First-principles data

Compound & Symmetry & Case & Theory & Calculated VBM–CBM gap [eV] & measured \\
\hline
PtSnSeS$_{2}$ & C2/m & - & DD-r2SCANH & 2.12 & - \\
half-Heusler TaPtGa & - & - & DFT-r2SCAN & 1.26 & - \\
wurtz-kesterite Ag$_{2}$ZnSiS$_{4}$ & - & +1.5% biaxial strain parallel to (010) & DFT-PBEsol & 1.57 & unstrained Ag2ZnSiS4 (monoclinic, Pc): band gap 3.28 eV (direct) \\
Sn2CN4 & Aea2 & +1.2% uniaxial strain along [001] & DFT-HSE06 & 2.89 & - \\
SrBi$_{2}$S$_{4}$ & Cmcm & - & DFT-HSE06 & 1.58 & - \\
NbRuSi & P$\bar{6}$m2 & - & MS1 & 0.00 & NbRuSi (TiFeSi type, oI36, Ima2): band gap 0 eV (a metal, no gap) \\
KNaI$_{2}$Cl$_{4}$ & P$\bar{1}$ & - & DFT-r2SCAN & 2.22 & - \\
CdP$_{2}$ & I4$_{1}$22 & - & MN12-L & 1.02 & CdP2 (phase not stated): band gap 2.02 eV \\
B$_{3}$P$_{2}$Sb & P3m1 & +1.5% biaxial strain parallel to (0001) & DFT-PBEsol & 0.30 & - \\
Pt$_{4}$S$_{2}$Se$_{5}$Te & P3m1 & +0.5% biaxial strain parallel to (0001) & sX-LDA & 0.00 & - \\
Rb2CaMgF6 & Fm-3m & at 3 GPa & DFT-HSE06 & 9.41 & - \\
sinoite (Si$_{2}$N$_{2}$O) & - & -1.5% biaxial strain parallel to (010) & EV93 & 5.92 & - \\
Ga2 S1 Se2 Te1 Zn1 & P1 & - & PBEsol+D3(BJ) & 1.44 & - \\
SrZnOTe & Cmc2$_{1}$ & - & MS2 & 2.02 & - \\
zinc-blende CdTe & F-43m & -1.6% uniaxial strain along [110] & DFT (LDA) & 0.52 & unstrained CdTe (F-43m): band gap 1.44 eV \\
HP-Bi$_{2}$O$_{3}$ & P31c & - & evGW@r2SCAN & 2.57 & Bi2O3 (P21/c): band gap 2.8 eV (approximate) \\